DFT results

MgAl4GeN6 (Pmn21) was studied in r²SCAN, where its formation energy per atom equals -1.3 eV per atom. Within r²SCAN, LaCoGe3 (I4mm) is found to have a formation energy per atom of -0.6 eV per atom. BiN₁₂Ni₁₁Zr₃₆ (Pmm2) was studied in r²SCAN, where its formation energy per atom equals -1.0 eV per atom. Measurements on PtY (Pnma) find a formation enthalpy of -208 kJ/mol (powder, direct synthesis calorimetry at 1473 K). Within GGA-PBEsol, FeB-type PtY is found to have a formation energy per atom of -1.2 eV per atom. Zr2RuPd2 (I4/mmm) was studied in r²SCAN, where its formation energy per atom equals -0.7 eV per atom. ScHfP2 (P4/nmm) was studied in r2SCAN+rVV10, where its formation energy per atom equals -1.6 eV per atom. Within r²SCAN, FeScSi (Pnma) (spin-unpolarized) is found to have a formation energy per atom of -0.5 eV per atom. lanthanum dysprosium oxide (LaDyO₃) (Pnma) was studied in GGA-PBEsol, where its formation energy per atom equals -3.5 eV per atom. Ti2ZnSb3 (Fmm2) was studied in r²SCAN, where its formation energy per atom equals -0.2 eV per atom. K₃PoSc₃Se₅ (P2₁/m) was studied in r²SCAN, where its formation energy per atom equals -1.8 eV per atom. Within r²SCAN, LaO₁₂Sr₃Ti₄ (Im-3) is found to have a formation energy per atom of -3.5 eV per atom. F₂Pb₃S₂ (I2₁3) was studied in r²SCAN, where its formation energy per atom equals -1.3 eV per atom. Within r2SCAN+rVV10, BSZr (Cmcm) is found to have a formation energy per atom of -1.2 eV per atom. Within r²SCAN, Ni12Si (Im-3) is found to have a formation energy per atom of 0.0 eV per atom. CsN₈O₄Zr₁₀ (P2₁/m) was studied in r²SCAN, where its formation energy per atom equals -2.3 eV per atom. ThZnAsN (Pmmn) was studied in r²SCAN, where its formation energy per atom equals -1.2 eV per atom. Within r2SCAN+rVV10, Cs2HgSnS4 (C2/c) is found to have a formation energy per atom of -0.9 eV per atom. Within r2SCAN+rVV10, H₃NaO₄Si (R-3) is found to have a formation energy per atom of -1.9 eV per atom. Within r²SCAN, HfS₃V (C2/m) is found to have a formation energy per atom of -1.6 eV per atom. Within r²SCAN, ordered Mg₀.₉₃₇₅Zn₀.₀₆₂₅S (I-43m) is found to have a formation energy per atom of -1.6 eV per atom. AuIn₃Ni (P3m1) was studied in r2SCAN+rVV10, where its formation energy per atom equals -0.2 eV per atom. Within r2SCAN+rVV10, F₂GeO (Pnma) is found to have a formation energy per atom of -2.3 eV per atom. Within r²SCAN, NbCoCuIn (F-43m) is found to have a formation energy per atom of 0.0 eV per atom. Within r2SCAN+rVV10, Na₂S₅Sc₄ (P-3m1) is found to have a formation energy per atom of -1.9 eV per atom. Within r²SCAN, Ge₂PSZr₂ (P4/nmm) is found to have a formation energy per atom of -1.1 eV per atom. CoCrO₃ (R-3) was studied in HSE, where its formation energy per atom equals -1.8 eV per atom. Experimentally, AsHO5Zn2 (Pnnm) has a formation enthalpy of -1402 kJ/mol (powder, 298.15 K, acid-solution calorimetry in 5 N HCl). Within r²SCAN, AsHO₅Zn₂ (P-1) is found to have a formation energy per atom of -1.5 eV per atom. Within r²SCAN, B₄Co₄Sc (P2/c) is found to have a formation energy per atom of -0.4 eV per atom. LiMnO₆ScW (R3) was studied in HSE, where its formation energy per atom equals -2.5 eV per atom. Hf₅In₄Rh₂ (Pbam) was studied in r²SCAN, where its formation energy per atom equals -0.6 eV per atom. Within HSE, AgF₈InZr (Cc) is found to have a formation energy per atom of -2.9 eV per atom. lutetium(III) telluride (Lu₂Te₃) (R-3m) was studied in r2SCAN+D4, where its formation energy per atom equals -1.5 eV per atom.